Within PBEsol+SOC, V2Sn2S7Se (P3m1) (at the lattice parameters of Nb2Sn2S7Se) is found to have a net magnetic moment of 0.17 μB/atom. Within HSE06, BaLa2Hg4 (Immm) is found to have a density of states within about 0.2 eV of the Fermi level of 0.775 states/eV per atom. Within GGA-PBEsol, Cs2H2Te (C2/c) (+2% (010) biaxial strain, out-of-plane dimension fixed) is found to have a mean electron effective mass of 0.55 m_e. Within PBEsol+DMFT, CrVTiN3 (P3m1) (remark: not the ground state) is found to have a largest lasting moment of a d shell in the paramagnet of 2.322 μB and a largest instantaneous moment of a d shell of 2.693 μB. Ti2CuAl2 (R3m) was studied in EAM (force field), where its lowest optical phonon at the zone centre (negative if imaginary) equals 63.14 cm⁻¹. Sr2MgH6 (P-3m1) was studied in mBEEF (remark: doubtful), where its mean electron effective mass equals 0.45 m_e. Within HSE06, MgAuZn2Ge (I4mm) is found to have a lowest optical phonon at the zone centre (negative if imaginary) of 73.14 cm⁻¹. C20H12N4S4 (C2/c) (at a pressure of 3 GPa) was studied in HSE06+D3(BJ), where its computed smallest direct gap equals 1.797 eV. Hf2MoCoIr2Si3 (Amm2) was studied in MACE-MPA-0 (machine-learned potential), where its volume equals 14.8 Å³/atom. Within optB88-vdW, GaBr2I (C2/m) (at a pressure of 4 GPa) is found to have a hole mass (harmonic mean over directions) of 1.210 m_e. Within r²SCAN+SOC, Li3MgPt4Zn4 (Cm) is found to have a volume of 13.9 Å³/atom. SiCl2F3I (Cmce) (at a pressure of 0.5 GPa) was studied in N12, where its hole mass (harmonic mean over directions) equals 1.407 m_e. Within GGA-PBEsol, Cu3In2Sn (Amm2) is found to have a volume of 17.8 Å³/atom. TiMo3N4 (P2/m) was studied in PET-MAD-S 1.6 (machine-learned potential), where its volume equals 10.0 Å³/atom. Within GGA-PBEsol, EuPd3B (Pm-3m) is found to have a net magnetic moment of 1.33 μB/atom. Ag5Si (Amm2) was studied in PET-MAD-S 1.6 (machine-learned potential), where its formation energy equals 0.15 eV/atom. Within B1WC, YNbO4 (P-4m2) is found to have a computed band gap of 3.01 eV. Experiment gives YNbO4 (monoclinic fergusonite, C2/c) a band gap of 4.55 eV (powder, UV-vis diffuse reflectance). Within LDA, orthorhombic CrI2 is found to have a net magnetic moment of 1.33 μB/atom. Within rVV10, Zr4Ta4TeSe3 (I4mm) is found to have a density of states within about 0.4 eV of the Fermi level of 0.654 states/eV per atom, a shear modulus (Hill average) of 42.93 GPa, a Young's modulus (Hill average) of 106.0 GPa, an elastic constant C11 of 231.3 GPa, an elastic constant C13 of 35.43 GPa and an elastic constant C33 of 59.03 GPa. CuAlSe2 (Pmm2) was studied in r²SCAN, where its density equals 4.785 g/cm³ and its mean distance to the nearest neighbour equals 2.408 Å. Experiment gives CuAlSe2 (chalcopyrite, I-42d) a density of 4.7 g/cm³. Within GGA-PBEsol, Sr3Tl (P4/mmm) (remark: without LO-TO splitting) is found to have a highest zone-center phonon frequency of 104 cm-1. Co2PdAl4 (Imm2) was studied in GGA-PBEsol, where its elastic Debye temperature equals 419.9 K. Mn5FePt2Ni8 (P-1) (under biaxial strain of -2% in the (001) plane) was studied in r²SCAN, where its density of states within about 0.4 eV of the Fermi level equals 0.540 states/eV per atom, its spin polarisation near the Fermi level equals -37.64 % and its largest spin moment on one atom equals 3.748 μB. Bi2Se3 (C2/m) (at a pressure of 3 GPa) was studied in HSE06+D3, where its computed smallest direct gap equals 0.638 eV. When Bi2Se3 (tetradymite, R-3m) at ambient pressure is measured, the band gap is 0.27 eV (298 K).